Calculations on a nanosheet of Ga<sub>6</sub>SeS<sub>5</sub> (Cm) (1 ML) with PBE0@PBE (remark: doubtful) yield an electron affinity of 3.18 eV.
With PBE+D3(BJ), we obtain for NbS<sub>2</sub>Br<sub>2</sub> (C2/m) a density of 4.407 g/cm³, a mean distance to the nearest neighbour of 2.395 Å, a lattice constant a of 6.544 Å, a lattice constant b of 11.33 Å, a lattice constant c of 6.864 Å and a β of the conventional cell of 110.2 °.
Calculations on the (110) face of chalcopyrite CuInSe<sub>2</sub> (I-42d) (d<sub>slab</sub> = 4.1 Å) with DFT-PBEsol yield an ionization potential of 5.32 eV. In the lab, CuInSe2 (I-42d) shows an ionisation energy of 5.65 eV (single crystal, (011) face, photoelectron spectroscopy).
With DFT-HSE06, we obtain for a nanosheet of Bi<sub>5</sub>SbSe<sub>9</sub> an ionization potential of 6.14 eV.
With PBE+D3(BJ), we obtain for the potassium gold phosphide K<sub>2</sub>AuP (Cmcm) a volume of 26.7 Å³ per atom. In the lab, it shows a volume of 27.90 Å³/atom (diffraction).
With DFT (LDA), we obtain for Si4Ge3C (P-43m) a volume of 17.4 Å³ per atom.
With DFT-PBE, we obtain for CaHf2MgP4 (P4/mmm) a lattice constant a of 5.386 Å and a lattice constant c of 5.347 Å.
Calculations on the (101) face of copper oxide CuO (P4<sub>2</sub>/mmc) (d<sub>slab</sub> = 7.7 Å) with RPBE (remark: doubtful: it includes the strain energy of another functional's geometry) yield a surface energy of 0.73 J/m².
Calculations on the aluminum indium antimonide Al<sub>3</sub>InSb<sub>4</sub> (P-43m) with DFT-PBE yield a volume of 31.7 Å³ per atom.
With PBE+D3(BJ), we obtain for a nanosheet of NbOBrI (C2) (1 ML) an ionization potential of 5.54 eV.
With rigid-ion Morse (force field), we obtain for the zirconium titanium oxide ZrTiO<sub>4</sub> (C2) (remark: doubtful) a volume of 12.9 Å³ per atom.
With PET-OMat-S (machine-learned potential), we obtain for intermetallic HfTiNi<sub>2</sub>Sn<sub>2</sub> (Pmn2<sub>1</sub>) a bulk modulus of 124 GPa.
Calculations on ZnCdSSe (Pm) with DFT-PBEsol (remark: doubtful: it includes the strain energy of another functional's geometry) yield a formation energy of -0.64 eV per atom.
With PET-MAD-S 1.6+D3(BJ) (machine-learned potential), we obtain for Ga<sub>12</sub>Te<sub>9</sub>SeS<sub>2</sub> (P31m) a volume of 28.2 Å³ per atom.
Calculations on the titanium molybdenum nitride TiMoN (P3m1) with DFT-r2SCAN yield a theoretical band gap of 0.00 eV.
Calculations on Si<sub>7</sub>C (P-43m) with GFN1-xTB (tight binding) yield a density of states within about 0.4 eV of the Fermi level of 0.207 states/eV per atom.
With PBE+D3(BJ), we obtain for a nanosheet of manganese sulfide MnS<sub>2</sub> (P-1) (2L) a hole mass (harmonic mean over directions) of 6.769 m_e.
Calculations on MgCdZn<sub>4</sub>S<sub>4</sub>Se<sub>2</sub> (C222) with DFT-PBE yield a hole mass (harmonic mean over directions) of 0.359 m_e and an energy of mixing from MgZn2S2Se and CdZn2S2Se in the I-4m2 structure of -0.018 meV/atom.
Calculations on Co2Pd2N (P4/mmm) with DFT-PBE yield a density of 9.492 g/cm³, a mean distance to the nearest neighbour of 2.095 Å, a mean distance from Co to its 2 nearest neighbours of 1.901 Å and a mean distance from Pd to its 2 nearest neighbours of 2.387 Å.
Calculations on the Ga<sub>i</sub> (q = 0) defect in gallium aluminum nitride GaAlN<sub>2</sub> (P3m1) (supercell of 36 atoms) with DFT-PBEsol yield a largest shift of a host atom of 0.866 Å.
Calculations on the aluminum tantalum niobium oxide Al<sub>2</sub>TaNbO<sub>8</sub> (Cm) with PBE0 yield a theoretical band gap of 5.38 eV.
With r2SCAN+SOC, we obtain for the (001) surface of HfTa2C3 (I4/mmm) (6.7 Å film) a work function of 3.48 eV.
With DFT-PBE, we obtain for Fe2O3 (R-3c) (remark: doubtful: it includes the strain energy of another functional's geometry) a formation energy of -1.28 eV per atom. In the lab, Fe2O3 (α, R-3c) shows a formation enthalpy of -824.2 kJ/mol (298 K).
With DFT-PBE, we obtain for the (11-20) face of SiGe (P-3m1) (7.9 Å thick hydrogen-passivated film) an ionization potential of 4.77 eV.
With AM05, we obtain for the P<sub>N</sub> defect (next to 3 Hf and 3 Zr) in HfZr<sub>2</sub>CN<sub>2</sub> (P3m1) (1 of 8 replaced) (remark: doubtful: it includes the strain energy of another functional's geometry) a substitution energy of 3.24 eV.
Calculations on the (11-20) face of wurtzite MgSe (d<sub>slab</sub> = 4.2 Å) with PET-OMat-S (machine-learned potential) yield a surface energy of 0.36 J/m².
With RPBE, we obtain for the C<sub>N</sub> (q = 0) defect in Cs<sub>2</sub>FeCdC<sub>6</sub>N<sub>6</sub> (Fm-3m) (supercell of 32 atoms) a theoretical widest gap near the Fermi level of 3.324 eV and a theoretical gap between filled and empty levels of 0.000 eV.
Calculations on the Va<sub>Ga</sub> (q = 0) defect (site 1 of 4) in Ga<sub>4</sub>Al<sub>4</sub>P<sub>5</sub>As<sub>3</sub> (P1) (supercell of 32 atoms) with r2SCAN+D3(BJ) yield a largest spin moment on one atom of 0.203 μB.
With DFT-PBEsol, we obtain for Ti3Sb (Pm-3n) a lattice constant a of 5.151 Å. Experimentally, it has a = 5.217 Å (A15).
With DFT (LDA), we obtain for the (100) surface of Na4MgTe2Cl2 (I4/mmm) (11.8 Å film) an ionization potential of 4.52 eV.
Calculations on the (11-20) face of Ge<sub>5</sub>Si (P3m1) (4.0 Å thick hydrogen-passivated film) with DFT-PBE yield a theoretical band gap of 1.88 eV.
With PBE+D3, we obtain for ordered K0.5Rb1.5SeBr3Cl3 (R3m) a theoretical band gap of 1.89 eV.